| formula | space group | case | functional | result | experimental value |
|---|---|---|---|---|---|
| As2VY | P4/mmm | -1.5% equibiaxial strain in (001) | DFT-PBEsol | length of lattice vector a 3.805 Å; c lattice constant 5.446 Å; crystallographic density Dx 6.102 g/cm3; average nearest-neighbour interatomic distance 2.690 Å; smallest first-neighbour distance of yttrium 2.690 Å; longest Y–neighbour distance in the first coordination sphere 2.723 Å | - |
| CoIrSi2 | P2_1 | - | DFT-PBE | length of lattice vector a 4.600 Å; unit cell dimension b 4.633 Å; c lattice constant 4.625 Å; crystallographic density Dx 10.36 g/cm3; average nearest-neighbour interatomic distance 2.374 Å; conventional unit cell angle β 90.09 deg | - |
| indium monosulfide | I4/mcm | under 2 GPa | DFT-r2SCAN | length of lattice vector a 7.686 Å; c lattice constant 6.541 Å; crystallographic density Dx 5.050 g/cm3; average nearest-neighbour interatomic distance 2.681 Å; mean radius of the first coordination shell around the indium site 3.053 Å | InS (Pnnm) at ambient pressure: density 5.18 g/cm³ |
| Al5C3N | P6_3/mmc | +2% uniaxial strain parallel to [0001] | DFT-PBEsol | length of lattice vector a 3.321 Å; c lattice constant 21.25 Å; crystallographic density Dx 3.027 g/cm3; average nearest-neighbour interatomic distance 1.962 Å; smallest first-neighbour distance of nitrogen 1.917 Å; longest N–neighbour distance in the first coordination sphere 2.047 Å | unstrained Al5C3N (P63mc): density 3.039 g/cm³ (X-ray density, X-ray diffraction) |
| iridium monosilicide | P2_13 | - | DFT-PBEsol | length of lattice vector a 4.729 Å; crystallographic density Dx 13.84 g/cm3; average nearest-neighbour interatomic distance 2.468 Å | IrSi (Pnma): density 13.1 g/cm³ |
| CoPd | P-6m2 | - | DFT-PBEsol | length of lattice vector a 2.653 Å; c lattice constant 4.186 Å; crystallographic density Dx 10.76 g/cm3; average nearest-neighbour interatomic distance 2.594 Å; smallest first-neighbour distance of palladium 2.594 Å; longest Pd–neighbour distance in the first coordination sphere 2.653 Å | - |
| SeTeZn2 | R3m | - | DFT-PBEsol | length of lattice vector a 4.145 Å; c lattice constant 20.29 Å; crystallographic density Dx 5.567 g/cm3; average nearest-neighbour interatomic distance 2.490 Å; smallest first-neighbour distance of tellurium 2.581 Å; longest Te–neighbour distance in the first coordination sphere 2.626 Å | - |
| WMo3S6Se2 | Cm | +3% biaxial strain in the (100) plane | r2SCAN+D3(BJ) | length of lattice vector a 25.40 Å; unit cell dimension b 3.297 Å; c lattice constant 5.707 Å; crystallographic density Dx 5.849 g/cm3; average nearest-neighbour interatomic distance 2.442 Å; smallest first-neighbour distance of tungsten 2.419 Å | - |
| GaIn3S2Te2 | P3m1 | - | r2SCAN+D3(BJ) | length of lattice vector a 4.034 Å; c lattice constant 16.87 Å; crystallographic density Dx 5.123 g/cm3; average nearest-neighbour interatomic distance 2.637 Å; smallest first-neighbour distance of indium 2.566 Å; longest In–neighbour distance in the first coordination sphere 2.781 Å | - |
| O4TaTi | Pmn2_1 | - | DFT-PBE | length of lattice vector a 3.012 Å; unit cell dimension b 9.578 Å; c lattice constant 4.770 Å; crystallographic density Dx 7.066 g/cm3; average nearest-neighbour interatomic distance 1.978 Å; smallest first-neighbour distance of oxygen 1.938 Å | - |
| Mo2P5Re2Ta | Amm2 | - | DFT-PBE | length of lattice vector a 3.175 Å; unit cell dimension b 3.272 Å; c lattice constant 28.29 Å; crystallographic density Dx 10.17 g/cm3; average nearest-neighbour interatomic distance 2.460 Å; smallest first-neighbour distance of tantalum 2.499 Å | - |
| wurtzite GaN | P63mc | - | DFT-PBEsol | length of lattice vector a 3.182 Å; c lattice constant 5.184 Å; crystallographic density Dx 6.117 g/cm3; average nearest-neighbour interatomic distance 1.945 Å; d_min(Ga–any atom) 1.945 Å | a = 3.188, c = 5.183 Å (wurtzite), density 6.1 g/cm³ (wurtzite, 300 K) |